DFT results

## cubic perovskite CsPbBr3, -1.6% axial strain in the [111] direction
PBE0 results
calculated smallest direct gap: 2.931 eV

## orthorhombic perovskite LaCrO3, antiferromagnetic order between adjacent (010) planes
PBE+U results
magnetic moment: 0.00 μB per atom

## ScVTe10, two-dimensional structure
PBE results
lattice constant a: 3.936 Å
lattice constant b: 13.67 Å
mean distance to the nearest neighbour: 2.852 Å
height between the outermost atoms: 5.368 Å
shortest distance from V to its first shell of neighbours: 2.833 Å
longest distance from V to its first shell of neighbours: 2.853 Å

## orthorhombic MnCoPdNi (Pmmm)
PET-OMat-S (machine-learned potential) results
formation energy: -0.04 eV per atom

## monoclinic In4GaPSb4 (Cm)
r2SCAN results
mean distance from the P site to its 4 nearest neighbours: 2.561 Å

## hexagonal AlSn (P-6m2), -4.5% axial strain in the [0001] direction
LDA results
volume: 23.3 Å³ per atom

## rhombohedral Y2Sc2GaN5 (R3m), -1% (0001) biaxial strain
PBEsol results
strain normal to the (0001) plane: 0.518 %

## anatase TiO2 (I41/amd), +1.2% biaxial strain in the (001) plane
Buckingham (force field) results
volume: 11.5 Å³ per atom
experimental value: unstrained TiO2 (I41/amd): volume 11.35 Å³/atom (298 K, diffraction)

## rhombohedral YSc2Al2N5 (R-3m)
r2SCAN results
electron effective mass: 0.34 electron masses

## Zn3GeO4 (R3m)
vdW-DF-cx results
remark: doubtful: it includes the strain energy of another functional's geometry
formation energy: -1.47 eV per atom

## zincite (ZnO), -1.5% axial strain in the [0001] direction
PBEsol+D3(BJ) results
calculated smallest direct gap: 0.752 eV
experimental value: unstrained ZnO (wurtzite, P63mc): band gap 3.2 eV

## orthorhombic In2Ga4AlP7 (Imm2)
PET-OMat-S+D3(BJ) (machine-learned potential) results
bulk modulus: 77 GPa